DFT results

Within PBEsol, orthorhombic Co1 Ge1 Ni1 Si1 [Pmn21, orthorhombic] is found to have a volume of 12 Å³ per atom.
CSe2 [Cmce] was studied in rVV10 (remark: doubtful: two programs disagree under rVV10), where its volume equals 28 Å³ per atom.
Within r²SCAN, HfZn2Sb [I-4m2] is found to have a volume of 18 Å³ per atom.
Within PBEsol, orthorhombic Ag1 Ba1 S1 Se2 Y1 [Cmcm, orthorhombic] is found to have a volume of 25 Å³ per atom.
rhombohedral Bi1 C1 O3 [R-3m, rhombohedral] was studied in rVV10, where its volume equals 14 Å³ per atom.
tetragonal Cs1 Li1 Te1 [P4/nmm, tetragonal] was studied in LDA, where its volume equals 32 Å³ per atom.
Within HSE06, rhombohedral As2 In5 N2 P1 [R3m, rhombohedral] is found to have a volume of 22 Å³ per atom.
Within rev-vdW-DF2, tetragonal Ag3 In1 Sb2 [I4/mmm, tetragonal] is found to have a volume of 24 Å³ per atom.
MgHgSeTe [Cm] was studied in HISS, where its volume equals 31 Å³ per atom.
Within PBEsol, rhombohedral Pb5 S3 Se2 [R-3m, rhombohedral] is found to have a volume of 27 Å³ per atom.
Mg4Bi2O [I4/mmm] was studied in r²SCANh, where its volume equals 20 Å³ per atom.
Within r²SCAN, orthorhombic O4 Pt1 Ru1 [Cmmm, orthorhombic] (-1.2% biaxial strain in the (001) plane) is found to have a volume of 10 Å³ per atom.
Within SevenNet-l3i5 (machine-learned potential), trigonal C1 La1 N2 O2 Y1 [P3m1, trigonal] (at 20 GPa) is found to have a volume of 14 Å³ per atom.
In experiments on unstrained BaSi2 (P-3m1), the volume is 25.20 Å³/atom (diffraction). Within r²SCAN, EuGe2-type BaSi2 (+1.5% biaxial strain in the (10-10) plane) is found to have a volume of 26 Å³ per atom.
trigonal Co1 O2 Se2 Sr2 Zn1 [P3m1, trigonal] was studied in r²SCAN (remark: not the ground state), where its volume equals 20 Å³ per atom.
When Br3 Ti1 (R-3) is measured, the volume is 28.21 Å³/atom (diffraction). Within HSE06+D3(BJ), rhombohedral Br3 Ti1 [R-3, rhombohedral] is found to have a volume of 27 Å³ per atom.
orthorhombic Ga2 Ru1 [Fddd, orthorhombic] (at 3 GPa) was studied in LDA, where its volume equals 13 Å³ per atom.
triclinic Cu2 Hg2 S5 Sc2 Te1 [P1, triclinic] was studied in HSE06, where its volume equals 24 Å³ per atom.
Within rev-vdW-DF2, SrLiAuGeS2Se2 [P1] is found to have a volume of 24 Å³ per atom.
When KCuSe (P63/mmc) is measured, the volume is 24.06 Å³/atom (diffraction). KCuSe [Cmcm] was studied in HSE06, where its volume equals 29 Å³ per atom.
orthorhombic C1 Pb2 Si5 [Cmm2, orthorhombic] was studied in PET-OMat-S (machine-learned potential), where its volume equals 22 Å³ per atom.
Within TM, cubic Bi1 K2 O6 Ta1 [Fm-3m, cubic] is found to have a volume of 14 Å³ per atom.
cubic Ge1 O1 [P213, cubic] was studied in HSE06, where its volume equals 14 Å³ per atom.
In experiments on unstrained Pt (Fm-3m), the volume is 15.09 Å³/atom (diffraction). Within r²SCAN, Pt [Fm-3m] (+0.75% biaxial strain in the (111) plane) is found to have a volume of 15 Å³ per atom.
ZrSnNi4 [F-43m] (at 2.5 GPa) was studied in PET-OMat-S (machine-learned potential), where its volume equals 14 Å³ per atom.
Na2MnSnI6 [R3] was studied in r²SCAN, where its volume equals 37 Å³ per atom.
rhombohedral Mg3 Se4 Zn1 [R-3m, rhombohedral] was studied in PBEsol, where its volume equals 20 Å³ per atom.
Within r²SCAN+SOC, monoclinic La1 Sb1 Se1 Y1 [P2/m, monoclinic] is found to have a volume of 30 Å³ per atom.
Cd2Zn3O5 [Cm] (+2.4% uniaxial strain along [100]) was studied in PET-MAD-S 1.6 (machine-learned potential), where its volume equals 13 Å³ per atom.
Ta2NbWC2 [P3m1] was studied in rSCAN, where its volume equals 14 Å³ per atom.
Within PBEsol, rhombohedral Ag3 Na3 Sb2 [R-3m, rhombohedral] (+2% uniaxial strain along [0001]) is found to have a volume of 25 Å³ per atom.
cubic As1 Ba1 Rb1 [F-43m, cubic] was studied in r²SCAN, where its volume equals 42 Å³ per atom.